| compound | symmetry | functional | remark | mean static permittivity | mean polar phonon [meV] | mean phonon [meV] | experiment |
|---|---|---|---|---|---|---|---|
| RhAsS | Pca2_1, #29 | DFT (r2SCAN) | - | 19.6 | 33 | 31 | - |
| cuprite (Cu2O) | - | DFT (r2SCAN) | - | 9.2 | 52 | 34 | static permittivity = 7.1 |
| ZrP2S6 | P42/m | DFT (r2SCAN) | - | 8.8 | 37 | 34 | - |
| MgGa2SiN4 | I-42m | DFT (r2SCAN) | - | 9.0 | 97 | 59 | - |
| ordered Mg0.5Zn0.5Se | P-4m2, #115 | DFT (r2SCAN) | - | 8.0 | 35 | 22 | - |
| ZnO | - | DFT (r2SCAN) | - | 9.0 | 70 | 40 | static permittivity = 8.75 |
| scheelite-type ZrGeO4 | - | DFT (r2SCAN) | - | 17.1 | 75 | 52 | - |
| BaCa2MgSi2O8 | P-3 | DFT (r2SCAN) | - | 12.4 | 58 | 51 | - |
| MgO2 | Pa-3, #205 | DFT (r2SCAN) | The zero-point shift is larger than 1.5 eV, far beyond any that we have tested, so it's doubtful | 6.2 | 72 | 53 | - |
| ceria (CeO2) | - | DFT (r2SCAN) | - | 27.9 | 67 | 37 | static permittivity = 26 (cubic) |
| BaAg2SnS4 | I222, #23 | DFT (r2SCAN) | - | 12.1 | 22 | 19 | - |
| ZnIr2S4 | Fd-3m, #227 | DFT (r2SCAN) | - | 11.7 | 23 | 31 | - |
| rhombohedral YOF | R-3m, #166 | DFT (r2SCAN) | - | 12.1 | 66 | 37 | - |
| chalcopyrite-type ZnSiP2 | - | DFT (r2SCAN) | - | 11.2 | 51 | 36 | static permittivity = 11.52 (average over crystal directions) |
| Ca2TiO4 | Pnma, #62 | DFT (r2SCAN) | - | 8.3 | 69 | 44 | - |
| 3R-CuAlO2 | - | DFT (r2SCAN) | - | 9.0 | 84 | 53 | static permittivity = 9.3 (single crystal, in the basal plane, infrared reflectance and fringe fit) |
| YAgO2 | P63/mmc | DFT (r2SCAN) | - | 9.9 | 60 | 35 | - |
| ordered Ga0.25Al0.75As | P-43m, #215 | DFT (r2SCAN) | - | 10.9 | 44 | 28 | - |
| MgSb2O4 | P42/mbc | DFT (r2SCAN) | - | 9.0 | 56 | 42 | - |
| CuAl3As2Se2 | P-4m2, #115 | DFT (r2SCAN) | - | 9.6 | 43 | 26 | - |
| cubic antiperovskite Ca3BiN | - | DFT (r2SCAN) | - | 23.8 | 38 | 24 | - |
| monoclinic Cu2SiS3 | Cc, #9 | DFT (r2SCAN) | - | 9.7 | 49 | 30 | - |
| arsenopyrite-type IrN2 | - | DFT (r2SCAN) | - | 17.2 | 76 | 66 | - |
| zinc-blende MgSe | - | DFT (r2SCAN) | - | 6.7 | 43 | 24 | - |